Simulation summary

formula; space group; system; theory; lattice parameter a [Å]; b-axis lattice constant [Å]; c-axis lattice parameter [Å]; volumetric mass density [g cm⁻³]; average nearest-neighbor distance [Å]; d_min(H–first shell) [Å]; observed
H8NC3Cl; P2_1/c; uniaxially strained by +2.4% along [010]; r2SCAN; 5.219; 15.33; 7.467; 1.246; 1.157; 1.040; H8NC3Cl (P21/c): a = 5.255 Å (single crystal, 293 K, single-crystal X-ray diffraction, on the paper's own axes)